Calculated properties

r2SCAN run on orthorhombic La4ZnAl3 intermetallic in Amm2, orthorhombic finished: volume = 29.2 Å³/atom
r2SCAN run on monoclinic vanadium molybdenum ruthenium phosphide V2MoRuP4 in Pc, monoclinic finished: volume = 13.6 Å³/atom
r2SCAN run on TlCo2SbO6 in Cmcm finished: volume = 14.7 Å³/atom
r²SCAN+U run on tetragonal lithium vanadium fluoride LiV2F6 in P42/mnm, tetragonal finished: volume = 11.2 Å³/atom
r2SCAN run on monoclinic MgNa2SiO4 in Pc, monoclinic finished: volume = 12.6 Å³/atom; vs expt.: volume = 12.65 Å³/atom (diffraction)
r2SCAN run on tetragonal Cu2La2Ba2TlO9 in I4/mmm, tetragonal finished: volume = 14.4 Å³/atom
HSE06 run on AgAuF4 in P4/mcc finished: volume = 16.7 Å³/atom; vs expt.: AgAuF4 (I4/mcm): volume = 15.12 Å³/atom (diffraction)
PBE run on MnP-type iron(III) phosphide in Pnma, orthorhombic finished: volume = 11.3 Å³/atom; vs expt.: volume = 11.80 Å³/atom (diffraction)
r2SCAN run on orthorhombic thallium tin triiodide in Imma, orthorhombic finished: volume = 44.3 Å³/atom
r2SCAN run on cubic Ta2ReCo intermetallic in Fm-3m, cubic finished: volume = 15.5 Å³/atom
r2SCAN run on orthorhombic ordered CaSe0.25S0.75 in Cmmm, orthorhombic finished: volume = 23.8 Å³/atom
r²SCAN+rVV10 run on LiZnPS4 in I-4 finished: volume = 20.9 Å³/atom; vs expt.: volume = 20.96 Å³/atom (diffraction)
r²SCAN+U run on monoclinic ordered MnBr0.5Cl1.5 in P21, monoclinic finished: volume = 23.9 Å³/atom
vdW-DF3-opt2 run on orthorhombic CuBiSCl2 in Cmcm, orthorhombic finished: volume = 21.6 Å³/atom; vs expt.: volume = 21.81 Å³/atom (diffraction)
r2SCAN run on cubic Ti3In intermetallic in Pm-3m, cubic finished: volume = 18.7 Å³/atom
r2SCAN run on orthorhombic iron nickel boride FeNiB2 in Amm2, orthorhombic finished: volume = 8.0 Å³/atom
optB86b-vdW run on orthorhombic PdSi2S5 in Amm2, orthorhombic finished: volume = 21.8 Å³/atom
PBE run on Th3P4-type La3S4 finished: volume = 23.9 Å³/atom; vs expt.: volume = 23.52 Å³/atom (diffraction)
HSE06 run on triclinic Lu2LiSbO6 in P1, triclinic finished: volume = 13.1 Å³/atom
PBE run on tetragonal barium trisulfide in P-421m, tetragonal finished: volume = 25.5 Å³/atom; vs expt.: BaS3 (P21212): volume = 24.16 Å³/atom (diffraction)
r²SCAN+rVV10 run on CsTlHgSe2 in Pmc21 finished: volume = 33.0 Å³/atom
r²SCAN+U run on Mn2(SO3)(OH)2 in Pnma finished: volume = 10.9 Å³/atom; vs expt.: volume = 10.96 Å³/atom (293 K, diffraction)
PBE run on tetragonal Zr3Ga2 intermetallic in P4/mbm, tetragonal finished: volume = 20.1 Å³/atom; vs expt.: volume = 19.94 Å³/atom (diffraction)
r²SCAN+rVV10 run on orthorhombic cesium rubidium calcium chloride Cs3Rb2Ca2Cl9 in Cmc21, orthorhombic, NM calculation finished: volume = 35.4 Å³/atom
r2SCAN run on hexagonal Rh6Ge2B in P-62m, hexagonal finished: volume = 13.0 Å³/atom
r2SCAN run on tetragonal calcium iron phosphide CaFe2P2 in I4/mmm, tetragonal, NM calculation finished: volume = 14.4 Å³/atom; vs expt.: CaFe2P2 (I4/mmm): volume = 14.84 Å³/atom (diffraction)
r²SCAN+U run on trigonal cobalt manganese fluoride CoMnF6 in P312, trigonal finished: volume = 11.2 Å³/atom
PBE run on rhombohedral barium chromate(V) in R-3m, rhombohedral finished: volume = 16.1 Å³/atom; vs expt.: volume = 15.74 Å³/atom (diffraction)
r2SCAN run on monoclinic NaCrO5S in C2/c, monoclinic finished: volume = 11.1 Å³/atom
r²SCAN+U run on monoclinic thallium manganese palladium chloride Tl2MnPdCl6 in C2, monoclinic finished: volume = 24.7 Å³/atom
r2SCAN run on tetragonal calcium silver zirconium fluoride CaAg2ZrF8 in I-4, tetragonal finished: volume = 14.0 Å³/atom
r²SCAN+D4 run on orthorhombic AsTeS in Pba2, orthorhombic finished: volume = 31.5 Å³/atom